formula & symmetry & method & volume per atom [Å3/atom] & observed \\
\hline
sodium zinc phosphide NaZnP & P4/nmm, #129 & r2SCAN meta-GGA & 19 & - \\
yttrium silver cadmium phosphide YAgCdP$_{2}$ & P3m1, #156 & BEEF-vdW & 21 & - \\
cesium silver aluminum fluoride Cs$_{2}$AgAlF$_{6}$ & Fm$\bar{3}$m, #225 & r2SCAN meta-GGA & 16 & - \\
yttrium copper sulfide YCuS$_{2}$ & P3m1, #156 & r2SCAN meta-GGA & 20 & YCuS2 (Pnma): volume 21.06 Å³/atom (diffraction) \\
sodium indium oxide NaInO$_{2}$ & R$\bar{3}$m, #166 & r2SCAN meta-GGA & 12 & - \\
cesium bismuth fluoride Cs$_{3}$BiF$_{6}$ & Fm$\bar{3}$m, #225 & r2SCAN meta-GGA & 26 & - \\
niobium ruthenium antimonide NbRuSb & F$\bar{4}$3m, #216 & HSE06+D3 & 18 & - \\
thallium mercury tin selenide Tl$_{2}$HgSnSe$_{4}$ & I$\bar{4}$2m, #121 & r2SCAN+rVV10 & 28 & - \\
cubic PbRbI$_{3}$ & Pm$\bar{3}$m, #221 & r2SCAN+rVV10 & 49 & - \\
lithium lead oxide Li$_{2}$PbO$_{3}$ & C2/c, #15 & HSE06 hybrid DFT & 11 & - \\
sodium tin fluoride Na$_{2}$SnF$_{6}$ & P4$_{2}$/mnm, #136 & r2SCAN+rVV10 & 14 & - \\
half-Heusler RhThSb & - & HSE06+D3 & 24 & - \\
KLiO & P4/nmm & r2SCAN meta-GGA & 13 & - \\
rubidium hafnium fluoride Rb$_{2}$HfF$_{6}$ & P$\bar{3}$m1, #164 & r2SCAN+rVV10 & 17 & volume 17.43 Å³/atom (diffraction) \\
potassium zirconium fluoride K$_{2}$ZrF$_{6}$ & C2/c, #15 & r2SCAN+rVV10 & 14 & volume 14.49 Å³/atom (295 K, diffraction) \\
Ca$_{2}$SbCl & R$\bar{3}$m, #166 & r2SCAN+rVV10 & 29 & - \\